compound & symmetry & method & remark & E$_{f}$ [eV atom⁻¹] & experiment \\
\hline
LiCu$_{2}$F$_{4}$ & Fd$\bar{3}$m & SevenNet-l3i5 (machine-learned potential) & - & -1.79 & - \\
HfTiO$_{4}$ & P$\bar{4}$m2 & MS2 & doubtful: it includes the strain energy of another functional's geometry & -3.20 & HfTiO4 (orthorhombic alpha-PbO2 type, disordered, Pbcn): formation enthalpy -2034 kJ/mol, or -3.513 eV/atom (powder, 298 K, oxide-melt solution calorimetry with tabulated oxide enthalpies) \\